Calculated properties

Within r2SCAN, α-Ti (P63/mmc) (+2.4% biaxial strain in the (0001) plane, other dimensions held) is found to have a theoretical bandgap energy of 0.00 eV. Experiment gives unstrained Ti (P63/mmc) a band gap of 0 eV (a metal, no gap).